- W<sub>3</sub>Ag (#221): EAM (force field) volume 18 Å³/atom
- ZnTe (F-43m), -1% biaxial strain in the (001) plane: LAK volume 30 Å³/atom; vs observed: unstrained ZnTe (F-43m): volume = 28.08 Å³/atom (diffraction)
- GeSi<sub>3</sub> (#156), -1.6% (0001) biaxial strain: GGA-PBEsol volume 20 Å³/atom
- NbWCo<sub>6</sub> (#187): r²SCAN volume 11 Å³/atom
- TiTaWAl<sub>5</sub> (#123): PET-OMAD-S (machine-learned potential) volume 16 Å³/atom
- TiTaRe<sub>2</sub> (#99): GGA-PBE volume 16 Å³/atom
- AgAlSi (P4/nmm): r²SCAN volume 18 Å³/atom
- CuAu-ordered InGaP<sub>2</sub> (#115): GFN1-xTB (tight binding) volume 24 Å³/atom